Simulation summary

compound & symmetry & case & functional & remark & result & experiment \\
\hline
ordered InPSTe$_{2.5}$Se$_{0.5}$ & #1 & - & DD-RSH-CAM & - & calculated lowest direct bandgap 1.538 eV & - \\
TaLa$_2$LiS$_4$O$_2$ & #1 & - & DD-r2SCANH & - & calculated lowest direct bandgap 3.037 eV & - \\
Al4PAs3 & Amm2 & - & optB88-vdW & - & calculated lowest direct bandgap 1.503 eV & - \\
ordered Rb$_{0.5}$K$_{0.5}$AuSe$_{0.5}$S$_{0.5}$ & #38 & +1% equibiaxial strain in (001) & HSE06 hybrid DFT & - & calculated lowest direct bandgap 3.103 eV & - \\
Cs4BaSr3Bi4 & I-42m & - & DFT (PBEsol) & - & calculated lowest direct bandgap 0.699 eV & - \\
AgGa3As2S2 & P-4m2 & - & MS2 & - & calculated lowest direct bandgap 0.559 eV & - \\
ordered Ga$_{0.75}$Al$_{0.25}$P$_{0.5}$As$_{0.5}$ & #42 & [010]–[001] shear strain: +3.6% & r2SCAN meta-GGA & - & calculated lowest direct bandgap 1.614 eV & - \\
LiInO2 & I41/amd & - & DFT (PBEsol) & - & calculated lowest direct bandgap 2.539 eV & - \\
marcasite FeS$_2$ & #58 & +1.5% biaxial strain in (001), no Poisson relaxation & WC & - & calculated lowest direct bandgap 1.124 eV & - \\
ordered In$_{0.125}$Al$_{0.875}$As$_{0.625}$Sb$_{0.375}$ & #160 & - & DFT-LDA & - & calculated lowest direct bandgap 0.417 eV & - \\
CaPb2SnTe4 & P4/mmm & - & DD-RSH-CAM & - & calculated lowest direct bandgap 0.959 eV & - \\
Ca2Ti2SnSiO10 & C2 & +2.25% biaxial strain in the (010) plane, other dimensions held & r2SCAN meta-GGA & - & calculated lowest direct bandgap 3.143 eV & - \\
ordered Sn$_{0.125}$Ge$_{0.125}$Si$_{0.75}$ & #111 & -1.2% equibiaxial strain in (001) & HSE06 hybrid DFT & - & calculated lowest direct bandgap 0.570 eV & - \\
In$_2$CdSiN$_4$ & #121 & - & DFT (PBEsol) & - & calculated lowest direct bandgap 0.881 eV & - \\
Al$_6$As$_5$Sb & #21 & P = 2 GPa & DFT (PBEsol) & - & calculated lowest direct bandgap 1.067 eV & - \\
Rb2HfBr4I2 & C2/m & +2.4% uniaxial strain along [010] & HSE06 hybrid DFT & - & calculated lowest direct bandgap 3.808 eV & - \\
NaBr3 & P-1 & - & HSE06 hybrid DFT & - & calculated lowest direct bandgap 3.033 eV & - \\
InYN$_2$ & #122 & at the lattice parameters of YGaN$_2$ & mTASK & - & calculated lowest direct bandgap 3.616 eV & - \\
Li$_2$O & #225 & -4.5% equibiaxial strain in (110) & r2SCAN meta-GGA & - & calculated lowest direct bandgap 6.806 eV & - \\
AlIn$_5$P$_4$Sb$_2$ & #156 & under uniaxial strain of -0.75% in the [1-100] direction & PBE0 & doubtful & calculated lowest direct bandgap 0.457 eV & - \\
TiGe$_3$O$_8$ & #12 & at the lattice parameters of SnGe$_3$O$_8$ & r2SCANh & - & calculated lowest direct bandgap 3.226 eV & - \\
Al$_3$AsSb$_2$ & #119 & +3% axial strain along [001] at fixed cross-section & WC & - & calculated lowest direct bandgap 0.787 eV & - \\
Al$_2$ZnSe$_4$ & #121 & +1% equibiaxial strain in (110) & HSE06 hybrid DFT & - & calculated lowest direct bandgap 2.935 eV; total energy per atom referenced to zero strain 1.535 meV atom⁻¹; mean in-plane normal stress in the tension-positive convention 0.999 GPa & unstrained Al2ZnSe4 (I-4): band gap = 3.52 eV (13 K, optical energy gap) \\
scheelite NbLaO$_4$ & - & +3% axial strain along [001] at fixed cross-section & SOGGA & - & calculated lowest direct bandgap 4.265 eV & NbLaO4 (C2/c): optical gap = 4.35 eV (from a fit that allows for excitons, at an unstated temperature, by diffuse reflectance, on a powder) \\
BGa$_3$Al$_4$N$_8$ & #156 & - & HSE06 hybrid DFT & - & calculated lowest direct bandgap 4.412 eV & - \\
LaLi$_2$AgP$_2$ & #164 & - & GW (G₀W₀@r2SCAN) & - & calculated lowest direct bandgap 0.691 eV & - \\
Cs2PtH4 & I4/mmm & - & HSE06 hybrid DFT & - & calculated lowest direct bandgap 3.700 eV & - \\
Ca$_2$AsPS$_6$ & #146 & +1% biaxial strain in (0001), no Poisson relaxation & HSE06+D3 & - & calculated lowest direct bandgap 3.546 eV; total energy per atom referenced to zero strain 1.025 meV atom⁻¹; mean in-plane normal stress in the tension-positive convention 0.789 GPa & - \\
PbLi$_2$GeS$_4$ & #121 & at the lattice parameters of Li$_2$PbGeSe$_4$ & r2SCAN meta-GGA & - & calculated lowest direct bandgap 2.545 eV & - \\
ordered Cd$_{0.8}$Zn$_{0.2}$Se$_{0.2}$Te$_{0.8}$ & #119 & -0.75% equibiaxial strain in (001) & r2SCAN0 & - & calculated lowest direct bandgap 2.368 eV & - \\
MgCsRbBrCl$_3$ & #107 & +3% equibiaxial strain in (001) & HSE06 hybrid DFT & - & calculated lowest direct bandgap 5.713 eV; total energy per atom referenced to zero strain 6.601 meV atom⁻¹; mean in-plane normal stress in the tension-positive convention 1.018 GPa & - \\
InYF$_6$ & #225 & - & RS-DDH & - & calculated lowest direct bandgap 11.40 eV & - \\